First-principles data

DFT-PBEsol gives smithsonite (ZnCO3) (pressurized to 5 GPa) (remark: without LO-TO splitting) a highest optical phonon frequency at Γ of 1428 cm-1. As measured, ZnCO3 (R-3c) at ambient pressure has a highest zone-centre phonon of 1408 cm⁻¹ (powder, Raman).

PBEsol0 predicts that SnMgO2 in P2_1/m (remark: doubtful) has a calculated lowest direct bandgap of 3.786 eV.

SevenNet-l3i5 (machine-learned potential) gives WRuIr2O8 in Pmmm a softest optical mode frequency at q = 0 (negative if unstable) of 72.11 cm-1.

DFT-r2SCAN gives SnCdTe2 in P4/mmm an average volume per atom of 30.0 Å^3/atom.

MACE-MPA-0 (machine-learned potential) predicts that rutile-type PdF2 in P42/mnm (remark: without LO-TO splitting) has a highest optical phonon frequency at Γ of 340 cm-1.

HSE06@PBE predicts that In2Ga3Al3N8 in Pm has a calculated bandgap energy of 2.27 eV.

DFT-PBEsol gives Zn3HgSe4 in R3m a calculated density of 6.178 g cm⁻³, a mean nearest-neighbour distance of 2.464 Å, a lattice parameter a of 4.064 Å, a unit-cell edge length c of 40.18 Å and an average nearest-neighbor distance at the 4-coordinate Zn site of 2.462 Å.

PET-OMat-S (machine-learned potential) predicts that Hf3Ta3BC5 in Cm (-0.8% biaxial strain in the (001) plane) has an energy relative to the unstrained structure of 2.733 meV/atom and a ⟨σ∥⟩ (tension positive) of -4.585 GPa.

Stillinger-Weber (force field) gives Zn3S2Se in P3m1 (biaxial ε∥ = -1.2%, (11-20) plane) an energy relative to the unstrained structure of 2.584 meV/atom and a ⟨σ∥⟩ (tension positive) of -1.702 GPa.

DFT-PBEsol gives GeSi2 in P3m1 an average volume per atom of 21.0 Å^3/atom.

DFT-PBEsol predicts that Mg4H7F in Amm2 (remark: without LO-TO splitting) has a highest optical phonon frequency at Γ of 1469 cm-1.

SevenNet-0 (machine-learned potential) predicts that H2HgSnO4 in Pmc2_1 (biaxial ε∥ = +2%, (001) plane) has an energy relative to the unstrained structure of 4.024 meV/atom and a ⟨σ∥⟩ (tension positive) of 2.752 GPa.